Calculations on HfZr2TiO8 (space group Cmmm) with r2SCAN meta-GGA yield an atomic volume of 12.1 Å^3/atom. With DFT-LDA, we obtain for the (100) surface of InGa2P3 (space group I-4m2) (5.9 Å film) an ionization energy of 5.39 eV. Calculations on an arsenic-for-silicon substitution in A15 Cr3Si (25% As doping) with DFT (PBEsol) yield a near-Fermi-level density of states (DOS, window half-width ≈ 0.4 eV) of 0.713 states/eV per atom. With HSE03, we obtain for neutral interstitial arsenic in As1 Ga2 P1 (space group P3m1) (supercell of 36 atoms) (remark: doubtful) a total spin magnetic moment of the cell of 1 μB. Calculations on Ge10 Si5 Sn1 (space group Imm2) with DFT (PBEsol) yield a calculated Eg of 0.00 eV. With EAM (force field), we obtain for Fe3CoPtNi intermetallic (space group Amm2) a GH of 39.75 GPa, a Young's modulus E in the Hill approximation of 110.1 GPa, a VRH Poisson's ratio of 0.384, a longitudinal sound speed in the polycrystalline material of 4.299 km s⁻¹, a shear sound speed (polycrystalline) of 1.863 km s⁻¹ and a Debye temperature (elastic) of 276.8 K. With DFT (PBEsol), we obtain for the (110) face of VN (vanadium nitride) (space group F-43m) (7.7 Å thick film) a near-Fermi-level density of states (DOS, window half-width ≈ 0.2 eV) of 0.862 states/eV per atom. With DFT (PBEsol), we obtain for an antimony-for-vanadium substitution in VO2(R) (1 out of 8) an a of 4.557 Å, a cell length c of 2.881 Å, a mean distance between the dopant and its 6 nearest neighbours of 1.992 Å and a relative change in volume per atom of 3.413 %. Calculations on a neutral silicon-site vacancy (3-fold site) in C1 Ge1 Si2 (space group P6_3mc) (supercell of 32 atoms) with DFT-LDA yield a near-Fermi-level density of states (DOS, window half-width ≈ 0.4 eV) of 0.167 states/eV per atom. With r2SCAN+D3(BJ), we obtain for the (11-20) face of MgHgSe2 (magnesium mercury selenide) (space group R3m) (8.6 Å thick film) an electron affinity χ of 4.33 eV. Calculations on InGaP2 (indium gallium phosphide) (space group Pmn2_1) with DFT (PBEsol) yield an atomic volume of 22.6 Å^3/atom. Calculations on Ge1 Ni2 Si1(010) surface (space group P2_1/m) (3.4 Å thick film) with RPBE (remark: doubtful: it includes the strain energy of another functional's geometry) yield a surface energy of 1.35 J/m^2. With DFT (PBEsol), we obtain for the (010) face of W3Mo2 intermetallic (space group Fmmm) (4.5 Å thick film) an E_vac − EF of 4.64 eV. Calculations on diamond cubic Si(111) surface (space group Fd-3m) (H-capped slab of thickness 6.3 Å) with DFT (PBE) yield a nucleus-to-nucleus film thickness excluding hydrogen atoms of 3.883 Å and a minimum interatomic distance excluding H atoms of 2.359 Å. Calculations on a neutral titanium-site vacancy (next to 1 C and 2 N) in C1 N1 Ti4 (space group Cmmm) (supercell of 24 atoms) with DFT-LDA yield an average nearest-neighbor outward relaxation at the defect site of 0.051 Å and a largest displacement magnitude among host-lattice atoms of 0.118 Å. Calculations on zinc-blende SiGe(110) surface (space group F-43m) (H-capped slab of thickness 9.8 Å) with DFT-LDA (remark: doubtful: it includes the strain energy of another functional's geometry) yield a surface energy γ relative to the bulk crystal and gas-phase H2 of 0.094 J/m^2. With r2SCAN meta-GGA, we obtain for Ga substituting for Ge in ThNi2Ge2 (space group I4/mmm) (under +0.75% of biaxial strain in the (001) plane (on the ordered crystal's own axes), 1 in 10) a near-Fermi-level density of states (DOS, window half-width ≈ 0.4 eV) of 0.673 states/eV per atom. With rVV10, we obtain for RuAl (space group R-3m) a near-Fermi-level density of states (DOS, window half-width ≈ 0.4 eV) of 0.774 states/eV per atom. Calculations on the (001) surface of Au (space group Im-3m) (8.3 Å film) with r2SCAN meta-GGA yield a near-Fermi-level density of states (DOS, window half-width ≈ 0.2 eV) of 0.301 states/eV per atom. Calculations on polar orthorhombic ZrO2(100) surface (7.9 Å thick film) with r2SCAN+rVV10 (remark: doubtful: the cells may differ in a second way, such as a distortion that only some of them made, so their differences needn't come from the stated change) yield an ionization energy of 7.64 eV. Calculations on Ba2 N1 P1 Pd4 Sb2 (space group P4mm) with DFT (PBEsol) yield an a of 4.242 Å, a cell length c of 6.007 Å, a ρ of 7.597 g/cm^3, a mean nearest-neighbour distance of 2.524 Å, an average nearest-neighbor distance around P (CN = 5) of 2.471 Å and an average nearest-neighbor distance around N (CN = 5) of 2.259 Å. With DFT (PBEsol), we obtain for the (110) surface of LaAu (space group Pm-3m) (15.8 Å film) a calculated Eg of 0.00 eV. Calculations on 4H-Ag(0001) surface (16.3 Å thick film) with r2SCAN+D3(BJ) yield an E_vac − EF of 4.45 eV. Experimentally, Ag (Fm-3m) has a work function of 4.74 eV. With SevenNet-0 (machine-learned potential), we obtain for Pb3 S2 Se1 (space group P-3m1) a formation energy from the elements of -0.55 eV per atom. Calculations on bcc Nb with r2SCAN meta-GGA yield an atomic volume of 18.0 Å^3/atom. When it is measured, the volume is 18.07 Å³/atom (diffraction). Calculations on the (100) surface of Ga5As4Sb (space group Imm2) (8.2 Å film) with DFT (PBEsol) yield a mean nearest-neighbour distance of 2.470 Å, a slab thickness between the outermost nuclei of 7.085 Å and a min. internuclear distance of 2.441 Å. Calculations on a zinc-for-lithium substitution in Li6NiCl8 (lithium nickel chloride) (space group Fm-3m) (8.33% Zn doping) with DFT (PBE) yield a total spin magnetic moment of the cell of 3 μB and a largest atomic spin magnetic moment of 1.246 μB. With PBE0@PBE, we obtain for the (110) face of Mg2CdO3 (magnesium cadmium oxide) (space group I4/mmm) (4.4 Å thick film) an ionization energy of 6.09 eV. With DFT (PBEsol), we obtain for a neutral gallium-site vacancy in LiGaTe2 (lithium gallium telluride) (space group P-4m2) (supercell of 32 atoms) (remark: doubtful: the moment doesn't fit the electron count, so bands are partly filled on this k-mesh) a total spin magnetic moment of the cell of 1.929 μB and a largest atomic spin magnetic moment of 0.156 μB. With PBE+D3(BJ), we obtain for Ga1 In1 S1 Se1 (space group R3m) a formation energy from the elements of -0.58 eV per atom. With DFT (PBEsol), we obtain for F substituting for O (next to 2 Ti) in BaPbTi2O6 (space group I4mm) (1 in 24) an a of 5.596 Å, a cell length c of 7.912 Å, a mean distance between the dopant and its 2 nearest neighbours of 2.102 Å and a relative change in volume per atom of -1.719 %. Calculations on C1 Si3(11-20) surface (space group P3m1) (6.8 Å thick film) with DFT (PBEsol) yield a mean nearest-neighbour distance of 1.976 Å, a slab thickness between the outermost nuclei of 6.500 Å and a min. internuclear distance of 1.821 Å.